Calculated properties

| Compound | Symmetry | observed | Theory | Remark | Result |
|---|---|---|---|---|---|
| BaFeO$_3$ | I4/mmm | BaFeO3 (cubic perovskite, Pm-3m): saturation moment per atom = 0.7 μB (powder, in a saturating field, magnetisation) | r²SCAN | - | largest atomic moment 3.15 μB; magnetisation 0.75 T; size of the spin polarisation at Fermi level 90 % |
| LiMnVF$_6$ | P$\bar{3}$1c | - | PBE | - | largest atomic moment 4.22 μB; magnetisation 0.33 T |
| La$_2$Mn$_3$N$_4$ | P$\bar{1}$ | - | r²SCAN | - | largest atomic moment 3.23 μB; magnetisation 0.00 T; lead of parallel spins over the best other order -510 meV per magnetic atom |
| Tl2CrNbCl6 | C2/m | - | r²SCAN | - | largest atomic moment 3.29 μB; magnetisation 0.00 T; lead of parallel spins over the best other order -235 meV per magnetic atom |
| Pt$_5$IrO$_8$ | P$\bar{4}$m2 | - | r²SCAN | the magnetic order is undecided | largest atomic moment 0.41 μB; magnetisation 0.07 T; size of the spin polarisation at Fermi level 2 %; lead of parallel spins over the best other order 3 meV per magnetic atom |
| KCr3SiO8 | Cm | - | r²SCAN | the magnetic order is undecided | largest atomic moment 1.99 μB; magnetisation 0.61 T; lead of parallel spins over the best other order 1 meV per magnetic atom |
| EuIr$_2$As$_2$ | I4/mmm | - | PBE | - | largest atomic moment 6.83 μB; magnetisation 0.00 T; size of the spin polarisation at Fermi level 0.0 %; lead of parallel spins over the best other order -24 meV per magnetic atom |
| Mn$_3$O(CN$_2$)$_2$ | R$\bar{3}$m | - | r²SCAN | - | largest atomic moment 4.20 μB; magnetisation 0.00 T; lead of parallel spins over the best other order -121 meV per magnetic atom |
| Li$_2$LuAg | Fm$\bar{3}$m | - | r²SCAN | - | largest atomic moment 0.16 μB; magnetisation 0.13 T; size of the spin polarisation at Fermi level 8 %; lead of parallel spins over the best other order 13.1 meV per magnetic atom |
| Ni$_5$Cr$_2$O$_8$ | Immm | - | r2SCAN+U | - | largest atomic moment 2.53 μB; magnetisation 0.16 T; lead of parallel spins over the best other order -70 meV per magnetic atom |
| Ba$_2$CuO$_2$I$_2$ | C2/m | - | r2SCAN+rVV10 | - | largest atomic moment 0.46 μB; magnetisation 0.00 T; lead of parallel spins over the best other order -78.4 meV per magnetic atom |
| NiMnF$_4$ | Cmmm | - | r2SCAN+U | - | largest atomic moment 4.25 μB; magnetisation 0.48 T; lead of parallel spins over the best other order -28 meV per magnetic atom |